* ScPd2AgGa2 (space group No. 164), neutral Pd on the Ag site, 36-atom supercell: r2SCAN density of states within about 0.4 eV of the Fermi level 0.416 states/eV per atom
* Cd3Zn4Te7 (space group No. 1), neutral Te-site vacancy (site 2 of 7), 42-atom supercell: HSE06 calculated widest gap near the Fermi level 2.040 eV, calculated gap between filled and empty levels 2.040 eV
* MoRh2Al (space group No. 123): PBEsol elastic constant C13 187.6 GPa, elastic constant C33 363.9 GPa, elastic constant C44 174.0 GPa, Poisson's ratio (Hill average) 0.262, longitudinal speed of sound in a polycrystal 6.665 km/s, transverse speed of sound in a polycrystal 3.787 km/s
* SrCO3 (space group P21/m), (010) surface, 7.6 Å film: HSE06 surface energy 0.7 J/m²
* hexagonal HoH3O3: PBEsol+SOC net moment 0.6 μB per atom [experimental value: net moment = 1.09 μB/atom (along c, by magnetisation measurements, on a single crystal)]
* Ba2Rh (space group No. 164): r2SCAN density of states within about 0.4 eV of the Fermi level 0.602 states/eV per atom
* CoAuSn4 (space group P4/mmm), (101) surface, 3.7 Å film: r2SCAN+rVV10 surface energy 0.7 J/m²
* (101)-oriented ZrNb4Mn5 surface (space group No. 123), t_film = 11.9 Å: PBEsol work function 3.9 eV
* FeCoPt2 (space group Cmmm), Ni substituting for Fe, 1 in 8: PBEsol substitution energy 0.2 eV
* FeCoSi (space group Pnma), (010) surface, 3.7 Å film: HSE06 (remark: doubtful: it includes the strain energy of another functional's geometry) surface energy 1.2 J/m²
* Ca2CoSi2O7 (space group No. 113), Al substituting for Co, on 1 of 4 sublattice sites: PBEsol+DMFT largest lasting moment of a d shell in the paramagnet 2.877 μB, largest instantaneous moment of a d shell 2.902 μB
* (100)-oriented Hg3SeTe2 surface (space group No. 119), t_film = 4.5 Å: PBEsol+D3 electron affinity 3.8 eV
* V2CrCo (space group P4/mmm): r2SCAN (remark: doubtful) volume 12 Å³ per atom
* rutile-type SiO2: r2SCAN shear modulus (Hill average) 228.1 GPa, Young's modulus (Hill average) 550.3 GPa, elastic constant C11 457.5 GPa, elastic constant C12 205.9 GPa, elastic constant C13 194.1 GPa, elastic constant C33 768.1 GPa [experimental value: shear modulus = 220 GPa (stishovite (rutile structure), 298 K, isotropic average), Young's modulus = 536.16 GPa (stishovite, 298 K, isotropic aggregate average from single-crystal elastic constants), C11 = 453 GPa (stishovite (rutile structure), 298 K), C12 = 211 GPa (stishovite (rutile structure), 298 K), C13 = 204 GPa (stishovite, Brillouin scattering), C33 = 776 GPa (stishovite (rutile structure), 298 K)]
* InNiSn (space group No. 216): r2SCAN density of states within about 0.4 eV of the Fermi level 0.357 states/eV per atom
* La3AgAl3Ge2 (space group No. 189): SevenNet-0 (machine-learned potential) shear modulus (Hill average) 9.35 GPa, Young's modulus (Hill average) 26.61 GPa, elastic constant C11 57.75 GPa, elastic constant C12 52.60 GPa, elastic constant C13 55.75 GPa, elastic constant C33 96.47 GPa
* Ti2RuAu (space group P4/mmm), (110) surface, 8.6 Å film: BEEF-vdW density of states within about 0.2 eV of the Fermi level 1.014 states/eV per atom
* Al3B4N6As (space group R3m): r2SCAN density of states within about 0.4 eV of the Fermi level 0.052 states/eV per atom
* cubic TaC, As substituting for Ta, on 1 of 27 sublattice sites: MS-B86bl density of states within about 0.4 eV of the Fermi level 0.271 states/eV per atom
* (010)-oriented LiVTiSe4 surface (space group No. 8), t_film = 6.9 Å: HSE06 (remark: doubtful: it includes the strain energy of another functional's geometry) surface energy 0.5 J/m²
* Ba2Y4Se5S (space group No. 12): r2SCAN mean distance from S to its 6 nearest neighbours 2.783 Å, mean distance from Se to its 6 nearest neighbours 3.042 Å
* (100)-oriented Al2BAs3 surface (space group No. 119), t_film = 3.8 Å: SCAN+rVV10 (remark: doubtful: it includes the strain energy of another functional's geometry) surface energy 0.8 J/m²
* Sr2CaI6, neutral Ca-site vacancy in a sheet, 45-atom supercell: LDA net spin moment of the cell 2 μB, largest spin moment on one atom 0.486 μB
* (010)-oriented Mg2Ag3In surface (space group No. 65), t_film = 20.8 Å: LDA (remark: doubtful: it includes the strain energy of another functional's geometry) surface energy 1.0 J/m²
* V3Ga2C (space group P4132), Al substituting for Ga, 1 in 8: r2SCAN calculated gap between filled and empty levels 0.000 eV
* Cs2NaCrF6 (space group No. 225): HSEsol net moment 0.3 μB per atom
* (110)-oriented GaBi2 surface (space group No. 139), t_film = 13.2 Å: LDA work function 4.3 eV
* (0001)-oriented CmCl3 surface (space group No. 176), t_film = 10.3 Å: r2SCAN largest spin moment on one atom 6.814 μB
* GdCoPbSi2 (space group No. 42): PBEsol bulk modulus 103 GPa
* NbW3S6Se2 (space group Imm2), Bi substituting for Se, 1 in 4: BEEF-vdW density of states within about 0.4 eV of the Fermi level 0.374 states/eV per atom
* LiLuTe2 (space group No. 164): TASK hole mass (harmonic mean over directions) 0.343 m_e
* Sc3Zn7Ga2 (space group C2/m), (100) surface, 12.7 Å film: r2SCAN surface energy 1.1 J/m²